Compound & Space group & System & Theory & Remark & Calculated band gap Eg [eV] & observed \\
\hline
indium monotelluride (InTe) & P63/mmc & - & LDA & doubtful: the gap is so narrow that the bands may be crossed or inverted & 0.14 & InTe (P63/mmc): band gap 1.8 eV (film, 2 layers, scanning tunnelling spectroscopy) \\
SnSrSe2 & Imma & - & PBE0@PBE & - & 1.31 & - \\
GeSi3O8 & C2 & +2.4% uniaxial strain along [010], other dimensions held & HSE06@PBE & - & 6.70 & - \\
Tl3AsS3 & R3m & strained +4.5% in shear between [0001] and [11-20] & PBEsol & - & 0.69 & - \\
MoZrP2Cl2 & - & 2D slab & PBEsol & - & 0.00 & - \\
Sb2TiAlO6 & Pmm2 & under an applied pressure of 7.5 GPa & WC & - & 0.00 & - \\
CoPt2Ni3Si6 & P4mm & +0.5% biaxial strain in the (001) plane & r²SCAN & - & 0.00 & - \\
SnPN3 & Amm2 & in the TiPN3 lattice & PBE & - & 1.52 & - \\
Fe4N & Pm-3m & no spin & PBEsol & - & 0.00 & - \\
CuBa2S3 & P-6 & - & SCAN & - & 0.00 & - \\
NbTaCN & Pm & uniaxial [100] strain of +1.5% & PBE & - & 0.00 & - \\
ZrSrN2 & R-3m & under biaxial strain of -2.4% in the (0001) plane, other dimensions fixed & LDA & - & 0.00 & - \\